Computed values

Within PBE, monoclinic HfZr2CN2 (C2, No. 5) is found to have a cell parameter a of 5.647 Å, a cell parameter along the b axis of 9.798 Å, a cell parameter along the c axis of 5.650 Å, a mass density of 9.026 g/cm^3, a mean distance to the closest neighbouring atom of 2.283 Å and a lattice parameter β (conventional cell) of 109.3 deg. Within RPBE, a freestanding sheet of HfS2 (uniaxial strain of -1% parallel to the shortest primitive vector) is found to have a calculated bandgap of 1.4 eV. monoclinic HfSn3S7Se (Pm, No. 6) was studied in optB88-vdW, where its arithmetic mean of the Voigt and Reuss shear moduli equals 19.63 GPa, its isotropic Young's modulus in the Voigt–Reuss–Hill (VRH) scheme equals 49.30 GPa and its Voigt-Reuss-Hill Poisson ratio ν_VRH equals 0.256. Within PBEsol, wurtzite GaN is found to have a cell volume per atom of 11 Å³/atom. When it is measured, the volume is 11.52 Å³/atom (diffraction). fluorite CdF2 (Fm-3m) was studied in PET-OMat-S (machine-learned potential), where its cell volume per atom equals 14 Å³/atom. As measured, CdF2 (Fm-3m) has a volume of 13.03 Å³/atom (diffraction). orthorhombic In2Ga2SeTe3 (Fmm2, No. 42) (-1.2% isotropic strain within the (001) plane) was studied in PBE (remark: without LO-TO splitting), where its highest-frequency Γ mode without LO–TO splitting equals 236 cm^-1. trigonal GeSb2Te4 was studied in B3LYP, where its calculated bandgap equals 1.0 eV. Within GFN1-xTB (tight binding), monoclinic TaW7 (C2/m, No. 12) (-0.75% isotropic strain within the (001) plane) is found to have a total energy per atom referenced to zero strain of 3.751 meV atom⁻¹ and an average in-plane stress (tensile positive) of -5.223 GPa. trigonal Sr2GeMnO6 (P-3m1, No. 164) was studied in PBEsol (remark: not the ground state), where its E_form equals -2.3 eV atom⁻¹. A sheet of GaS (-3% biaxial strain in its plane) was studied in CHGNet 0.3.0 (machine-learned potential), where its lowest optical-branch frequency at the BZ center (negative for an imaginary mode) equals 13.31 cm^-1. Mg2CdZn3O6 (Cm) (+0.5% biaxial strain in the (001) plane) was studied in PBE (remark: doubtful: the differences between the cells may be largely numerical noise or rounding), where its electron effective mass m* equals 0.20 m_e. Within PBEsol, CoCu (Cm) is found to have a net magnetization of 0.8 μB per atom. CuPt-ordered InGaAs2 (R3m, No. 160) was studied in TPSS, where its cell volume per atom equals 26 Å³/atom. Within GLLB-SC, a freestanding sheet of AsSbSTe2 is found to have a calculated lowest direct band-gap energy E_dir of 1.457 eV. Within rev-vdW-DF2, Cs2Pb2ClBr5 (Fmm2) (-1.6% biaxial strain in the (010) plane) is found to have a directionally averaged hole effective mass (harmonic mean) of 0.237 m_e. Within r2SCAN, orthorhombic AgAl (Cmmm, No. 65) is found to have an electronic density of states near the Fermi level (within about 0.2 eV) of 0.244 states/eV per atom and a Fermi velocity averaged over the Fermi surface of 10.85 10⁵ m/s.